First-principles data

chalcopyrite MgSiAs2, (110) slab, 8.4 Å film
functional: r2SCAN
ionisation energy: 5.41 eV

rh-In2O3, (0001) slab, 9.7 Å film
functional: PBE
ionisation energy: 6.48 eV
measured: In2O3 (Ia-3): ionisation energy = 8.15 eV

ferroelectric orthorhombic ZrO2, (100) slab, 10.6 Å film
functional: PBE
ionisation energy: 7.08 eV

GaAl2Sb3 [P3m1], (11-20) slab, 4.3 Å film
functional: PBEsol
ionisation energy: 5.04 eV

Cr2F3Cl3, isolated sheet
functional: HSE06
remark: doubtful
ionisation energy: 8.25 eV

monoclinic NaOH [P21/m], (010) slab, 8.4 Å film
functional: PBE+D3
ionisation energy: 4.05 eV

ScAlN2 [R3m], (11-20) surface, 9.7 Å film
functional: LDA
ionisation energy: 4.50 eV

Li2Sr2CTe [Pmn21], (100) slab, 8.2 Å film
functional: TPSS
ionisation energy: 2.33 eV

Y2Sc3N5 [I4/mmm], (110) surface, 4.7 Å film
functional: PBEsol
ionisation energy: 3.04 eV

Cs2HF [R-3m], (11-20) slab, 8.6 Å film
functional: PBEsol
ionisation energy: 3.07 eV

Mo2S2SeTe [Cm], isolated sheet, 1 layer
functional: LDA
remark: doubtful
ionisation energy: 5.09 eV

wurtzite GaN [P63mc], (10-10) surface, 8.4 Å film
functional: revPBE+D3(BJ)
ionisation energy: 5.53 eV
measured: GaN (P63mc): ionisation energy = 7.5 eV (p-type; sum of electron affinity and band gap)

PbGeSSe [Pmn21], (100) slab, 8.0 Å film
functional: PBE
ionisation energy: 4.59 eV

B3N2P [Imm2], (100) slab, 5.5 Å film
functional: LDA
ionisation energy: 6.06 eV

SnPb2S3 [Immm], (100) slab, 8.3 Å film
functional: PBEsol
ionisation energy: 4.47 eV

α-quartz SiO2, (0001) slab, 9.1 Å film
functional: HSE06@PBE
ionisation energy: 9.73 eV
measured: SiO2 (amorphous): ionisation energy = 9.4 eV

ordered Zr0.5Ti0.5O2 [P2/c], (001) slab, 10.2 Å film
functional: PBEsol
ionisation energy: 6.16 eV

HfZrSnSe5S, sheet
functional: PBEsol
ionisation energy: 5.81 eV

Bi2Te3, neutral Te vacancy defect (Vac_Te) (6-fold site) in a sheet, 35-atom cell
functional: PBE
ionisation energy: 4.63 eV

Na2PS3 [C2/m], (110) slab, 5.6 Å film
functional: HSE06@PBE
ionisation energy: 5.72 eV

GeSb2S2Te2 [R3m], isolated sheet, 1 layer
functional: HSE06
ionisation energy: 5.19 eV

ZnGeN2 [P21/c], (010) slab, 15.9 Å film
functional: r2SCAN
ionisation energy: 6.05 eV

Li2SnN2 [P-3m1], (11-20) surface, 4.9 Å film
functional: HSE06
ionisation energy: 4.91 eV

m-GaTe, isolated sheet, 1 layer
functional: HSE06@PBE
ionisation energy: 5.31 eV
measured: GaTe (C2/m): ionisation energy = 4.95 eV

GaS [R-3m], isolated sheet, 3 layers
functional: PBEsol+D3(BJ)
ionisation energy: 5.79 eV
measured: GaS (P63/mmc): ionisation energy = 6.5 eV

Sr2GaTaO6 [I4/m], (100) surface, 11.1 Å film
functional: r2SCAN
ionisation energy: 6.10 eV

MoS2, isolated sheet
functional: HSE06@PBE
ionisation energy: 6.11 eV

InBNP [R3m], (11-20) slab, 10.2 Å film
functional: PBE
ionisation energy: 4.70 eV

PbSe, (110) thin film, about 15 Å thick, with Sn for the outermost Pb
functional: LAK
ionisation energy: 4.83 eV

WMoTe4 [C2/m], sheet, 1 layer
functional: LDA
ionisation energy: 5.11 eV

hexagonal CdS, (11-20) slab, 6.3 Å film
functional: PBE
ionisation energy: 6.09 eV
measured: CdS (P63mc): ionisation energy = 7.26 eV (photoemission)

tetragonal SiS2 [I-42d], (110) surface, 13.6 Å film
functional: HSEsol
ionisation energy: 7.51 eV